formula & space group & system & theory & remark & result & expt. \\
\hline
orthorhombic Cl$_{2}$InP$_{2}$V & Amm2, #38 & - & PBE+D3(BJ) & - & cell parameter a 4.421 Å; b lattice parameter 3.418 Å; unit-cell edge length c 18.73 Å; D$_{calc}$ 3.505 g/cm^3; mean NN distance 2.406 Å; smallest first-neighbour distance of phosphorus 2.260 Å & - \\
orthorhombic MoSi$_{6}$W$_{2}$ & C222, #21 & -2% biaxial strain in the (010) plane & PET-OMAD-S (machine-learned potential) & - & E(ε) − E(0) 16.03 meV/atom; direction-averaged in-plane stress σ$_{ip}$ (positive for tension) -10.00 GPa & - \\
La2Au4AgPb & R-3m & - & DFT-PBE & - & electronic density of states near the Fermi level (within about 0.2 eV) 0.396 states/eV per atom & - \\
InAlP2 & P-4m2 & +2% biaxial strain in the (001) plane, other dimensions held & GW (G₀W₀@PBE) & - & calculated direct band gap 1.993 eV & Al0.5In0.5P (alloy, F-43m): smallest direct gap = 2.61 eV (film, 6e+17 carriers per cm³, p-type cladding layer in laser structure, photoreflectance) \\
rhombohedral MoS$_{6}$Sn$_{2}$ & R$\bar{3}$, #148 & -1.5% uniaxial strain along [0001] & rev-vdW-DF2 & - & ⟨ε$_{⊥}$⟩ 0.207 % & - \\
tetragonal MnO$_{6}$PbTi$_{2}$ & P4/mmm, #123 & - & MACE-MPA-0 (machine-learned potential) & - & volume 12 Å³ per atom & - \\
tetragonal HfO$_{6}$Sr$_{2}$Zr & P4/mmm, #123 & on the lattice of Ca2HfZrO6 & DFT-PBE & - & mean NN distance 2.231 Å; average nearest-neighbor distance at the 12-coordinate Sr site 2.917 Å & - \\
NaCuO2 & P4/mmm & - & DFT-PBE & - & volume 12 Å³ per atom & NaCuO2 (C2/m): volume = 11.44 Å³/atom (diffraction) \\
hexagonal chromium disilicide & P6$_{4}$22, #181 & +2.4% uniaxial strain along [0001] & DFT-r2SCAN & - & CBM effective mass 0.89 m_0 & unstrained CrSi2 (C40, P6222): electron mass = 7 m_e (density-of-states, approximate) \\
tetragonal CaO$_{6}$SrTi$_{2}$ & I$\bar{4}$2m, #121 & - & DFT-PBE & doubtful & CBM effective mass 0.84 m_0 & - \\
hexagonal SSeV & P$\bar{6}$m2, #187 & spins ferromagnetic & PBE+D3(BJ) & - & volume 18 Å³ per atom & - \\
tetragonal LaOPZn & P4/nmm, #129 & -1% biaxial strain in the (100) plane & PET-OMAD-S (machine-learned potential) & without LO-TO splitting & maximum zone-center phonon frequency (no LO-TO splitting) 402 1/cm & - \\
Si2C3 & R3m & - & DFT-PBEsol & - & cell parameter a 2.803 Å; unit-cell edge length c 41.20 Å; D$_{calc}$ 3.276 g/cm^3; mean NN distance 1.736 Å; smallest first-neighbour distance of silicon 1.771 Å; distance from silicon to the furthest atom in its first coordination sphere 1.955 Å & - \\
SnSi5 & I-4m2 & - & GFN1-xTB (tight binding) & - & C$_{44}$ 42.36 GPa; Hill-averaged Poisson ratio 0.303; hardness (Vickers, empirical estimate) 5.572 GPa; v$_{L}$ (polycrystal) 6.521 km s⁻¹; transverse elastic wave velocity in the polycrystal 3.469 km s⁻¹; elastic Debye temperature θ$_{D}$ 403.5 K & - \\
orthorhombic BrCa$_{2}$Cl$_{5}$Cs$_{2}$ & Cmmm, #65 & - & DFT-r2SCAN & doubtful: it includes the strain energy of another functional's geometry & heat of formation -2.6 eV per atom & - \\
orthorhombic CaHf$_{2}$O$_{6}$Sn & Amm2, #38 & on the lattice of SnSrHf2O6 & DFT-PBE & - & mean NN distance 2.078 Å; average nearest-neighbor distance at the 5-coordinate Ca site 2.501 Å & - \\